Calculated properties

crystal; space group; system; functional; remark; result; experiment
WVSe2Te2; -; sheet, +6% uniaxial strain along a shortest lattice vector, other dimensions held; DFT-PBEsol; doubtful; vacuum work function 4.8 eV; -
Sr2CdMoS6; I4/m, #87; -; PET-OMat-S (machine-learned potential); -; atomic volume 23 Å³ per atom; -
4H-ZnS; P63mc, #186; initial space group P63mc; PET-OMat-S (machine-learned potential); -; E_f -0.8 eV per atom; ZnS (F-43m): formation enthalpy -206.1 kJ/mol
CsTlF3; Fm-3m; -0.8% biaxial strain in the (110) plane; DFT-PBE; -; "crystallographic density D_x 5.718 g/cm3; mean distance to the closest neighbouring atom 2.486 Å; min. F–1NN distance 2.196 Å; distance from fluorine to the furthest atom in its first coordination sphere 2.205 Å; out-of-plane strain normal to (110) 0.886 %"; -
Fe3MnB2; Fmm2, #42; -; DFT-PBEsol; -; E_f -0.4 eV per atom; -
2H-WSe2; P63/mmc; +1.6% uniaxial strain along [1-100]; GW (G0W0 from PBE); -; calculated min. direct gap 1.910 eV; unstrained WSe2 (P63/mmc): smallest direct gap 1.69 eV (0 K, reflectance of the A exciton)
TaNbN2; Cm, #8; under biaxial strain of -1% in the (010) plane; PET-OMat-S (machine-learned potential); -; atomic volume 13 Å³ per atom; -
WC-type TaN; -; uniaxial [0001] strain of +3.6%; DFT-PBE; without LO-TO splitting; highest Γ-point phonon frequency 479 cm-1; -
AgPSe2; C2/m, #12; -; DFT-PBE; -; atomic volume 24 Å³ per atom; -
CaSrZr2O6; P4/mmm, #123; -; BLYP; doubtful; directional harmonic mean hole mass ⟨1/m_h*⟩⁻¹ 1.345 m0; -
HfVO4; P4/mmm, #123; P = 12 GPa; DFT-r2SCAN; -; "average DOS within approximately ±0.2 eV of the Fermi level 0.123 states/eV per atom; spin polarisation near the Fermi level 99.99 %; maximum atom-resolved spin moment 1.084 μ_B"; -
Ba2TiSnO6; P4mm, #99; -; DFT (LDA); -; E_f -3.1 eV per atom; -
GaAlP2; P3m1; -; MACE-MPA-0+D3(BJ) (machine-learned potential); -; "elastic constant C44 35.14 GPa; Poisson's ratio ν_H in the Hill approximation 0.300; Vickers hardness (empirical model) 6.488 GPa; aggregate compressional wave velocity V_P 6.820 km/s; isotropic aggregate V_S 3.643 km/s; Debye temperature from elastic constants 443.8 K"; -
HfGeO4; Cmmm, #65; -; GW (G0W0 from LDA); -; calculated bandgap 3.6 eV; -
Ga2PAs; Cm, #8; -; PET-OMat-S+D3(BJ) (machine-learned potential); -; Debye temperature from elastic constants 362.8 K; -
ScTaSe2Te2; P3m1, #156; uniaxial [11-20] strain of +1%; rev-vdW-DF2; -; calculated bandgap 0.0 eV; -
InGaAlN3; Cm, #8; -; DFT-PBEsol; -; "isotropic aggregate V_S 3.923 km/s; Debye temperature from elastic constants 564.5 K"; -
MgCdSSe; P3m1, #156; -; DFT-r2SCAN; -; calculated min. direct gap 1.975 eV; -
stishovite (SiO2); P42/mnm, #136; -; DFT-PBE; -; directional harmonic mean hole mass ⟨1/m_h*⟩⁻¹ 1.290 m0; -
Sr2TiSnO6; Amm2, #38; -; DFT-r2SCAN; doubtful; directional harmonic mean hole mass ⟨1/m_h*⟩⁻¹ 1.125 m0; -
TaV4N5; R-3m, #166; P = 8 GPa; DFT-PBEsol; -; average DOS within approximately ±0.2 eV of the Fermi level 0.710 states/eV per atom; -
CsCl-type AlRu; -; -; DFT-PBE; -; "average DOS within approximately ±0.2 eV of the Fermi level 0.823 states/eV per atom; average v_F 5.379 10⁵ m/s; G_VRH 107.8 GPa; polycrystalline Young's modulus (Hill) 275.2 GPa; elastic constant C11 319.8 GPa; elastic constant C12 147.0 GPa"; shear modulus 106 GPa (polycrystal, experimental column of Table 8), Young's modulus 271 GPa (polycrystal, experimental column of Table 8)
TlCrMn2O6; P21/c, #14; -; PBE+U; -; net magnetic moment μ 1.1 μB per atom; -
FeCo3; Cmmm; +2.4% biaxial strain in the (001) plane, other dimensions held; DFT-PBEsol; -; "average DOS within approximately ±0.2 eV of the Fermi level 1.033 states/eV per atom; average v_F 3.041 10⁵ m/s; spin polarisation near the Fermi level -69.55 %; maximum atom-resolved spin moment 2.566 μ_B; ΔE vs. the undeformed cell 19.46 meV atom⁻¹; ⟨σ_∥⟩ (tension positive) 11.42 GPa"; -